{"compound": "In2Al2N3Sb", "space_group": "R3m", "method": "HSE06", "computed band gap [eV]": 0.0}
{"compound": "Zr₃Au₃Zn₃Al₂Ga", "space_group": "P1̄", "system": "on the lattice of Ti3Au3Zn3Al2Ga", "method": "BEEF-vdW", "computed band gap [eV]": 0.0}
{"compound": "BaGe₃O₄", "space_group": "P6̄2c", "system": "+2.4% biaxial strain in the (10-10) plane", "method": "HSE06", "computed band gap [eV]": 3.2}
{"compound": "Sc4Sb2BiP", "space_group": "P-3m1", "method": "HSE06", "computed band gap [eV]": 0.0}
{"compound": "CsRbCu₂SSe", "space_group": "Amm2", "method": "LAK", "computed band gap [eV]": 1.8}
{"compound": "PtCo₄Ni₃ intermetallic", "space_group": "Pmm2", "method": "HISS", "computed band gap [eV]": 0.0}
{"compound": "La₂PtCuAl₄ intermetallic", "space_group": "Amm2", "method": "HSE06", "computed band gap [eV]": 0.0}
{"compound": "Ga₂AsBi", "space_group": "I4̄2d", "system": "at 1.5 GPa", "method": "SCAN", "computed band gap [eV]": 0.0}
{"compound": "zirconium gallium boride (Zr₂GaB)", "space_group": "R3̄m", "system": "+1% biaxial strain in the (11-20) plane", "method": "HSE06", "computed band gap [eV]": 0.0}
{"compound": "barium copper antimonide (BaCuSb)", "space_group": "P6₃/mmc", "system": "+0.5% biaxial strain in the (10-10) plane", "method": "HSE06", "remark": "doubtful: the gap is so narrow that the bands may be crossed or inverted", "computed band gap [eV]": 0.1}
{"compound": "titanium indium fluoride (TiInF₆)", "space_group": "R3̄m", "method": "HISS", "remark": "doubtful", "computed band gap [eV]": 0.8}
{"compound": "Ti₈C₂N₃", "space_group": "C2/m", "system": "at 6 GPa", "method": "r2SCAN", "computed band gap [eV]": 0.0}
{"compound": "C₇H₁₂Cl₆N₆O₆", "space_group": "C2", "system": "at 3 GPa", "method": "TASK", "computed band gap [eV]": 4.7}
{"compound": "Mo₂SnS₂Se₄", "space_group": "P3m1", "method": "r2SCAN0", "computed band gap [eV]": 1.1}
{"compound": "ZnIn2Se4", "space_group": "R3m", "system": "+3% biaxial strain in the (0001) plane", "method": "vdW-DF2", "computed band gap [eV]": 0.0, "measured": "unstrained ZnIn2Se4 (I-4): band gap 1.82 eV"}
{"compound": "SbO2", "space_group": "I41/amd", "system": "on the lattice of BiO2", "method": "mTASK", "computed band gap [eV]": 0.0, "measured": "unstrained SbO2 (Pna21): band gap 3.26 eV (powder, UV-vis absorption at room temperature)"}
{"compound": "AgAuIn₄ intermetallic", "space_group": "Ama2", "method": "HISS", "computed band gap [eV]": 0.0}
{"compound": "HfGeO₄", "space_group": "Pmmn", "system": "on the lattice of HfTiO4", "method": "PBEsol", "computed band gap [eV]": 1.0}
{"compound": "mercury lead telluride (Hg₃PbTe₄)", "space_group": "Pm3̄m", "method": "vdW-DF2", "computed band gap [eV]": 0.0}
{"compound": "Hf₂ZrS₄Te₂", "space_group": "P3m1", "method": "HSE06+D3(BJ)", "computed band gap [eV]": 0.0}
{"compound": "In₂Sb₂Se₃Te₃", "space_group": "P2/m", "system": "on the lattice of Bi2Sb2Se3Te3", "method": "LDA", "computed band gap [eV]": 0.0}
{"compound": "C8O4Te2", "space_group": "Pnnm", "system": "+2% biaxial strain in the (001) plane", "method": "DSH", "computed band gap [eV]": 2.8}
{"compound": "Ga8Se5S3", "space_group": "P3m1", "system": "at 2 GPa", "method": "r2SCAN+D3(BJ)", "computed band gap [eV]": 1.4}
{"compound": "Nb2W5", "space_group": "R-3m", "system": "+2% biaxial strain in the (11-20) plane", "method": "r2SCAN", "computed band gap [eV]": 0.0}
{"compound": "Au₃Sn intermetallic", "space_group": "Fm3̄m", "method": "PBEsol", "computed band gap [eV]": 0.0}
{"compound": "MoCrIr₆ intermetallic", "space_group": "P4/mmm", "method": "r2SCAN", "computed band gap [eV]": 0.0}
{"compound": "TiNi₆Ga intermetallic", "space_group": "P4/mmm", "system": "+5.4% shear strain between [100] and [001]", "method": "HSE12s", "computed band gap [eV]": 0.0}
{"compound": "manganese silver tin telluride (Mn₂AgSnTe₄)", "space_group": "I4̄2m", "method": "r2SCAN", "computed band gap [eV]": 0.0}
{"compound": "orthorhombic InS", "method": "LDA", "computed band gap [eV]": 0.7, "measured": "band gap 2.07 eV (β, orthorhombic, indirect)"}
{"compound": "CuGeF4", "space_group": "C2/c", "system": "at 3 GPa", "method": "AM05", "computed band gap [eV]": 0.0}
{"compound": "rhombohedral LaCoO₃", "system": "+0.5% biaxial strain in the (0001) plane", "method": "r2SCAN", "computed band gap [eV]": 0.5, "measured": "unstrained LaCoO3 (R-3c): band gap 0.3 eV (at an unstated temperature, by optical conductivity)"}
{"compound": "CuAuAgSn₂ intermetallic", "space_group": "P3m1", "method": "optB88-vdW", "remark": "doubtful: it relaxed to a cell whose proportions differ from the given one's by over 8%", "computed band gap [eV]": 0.0}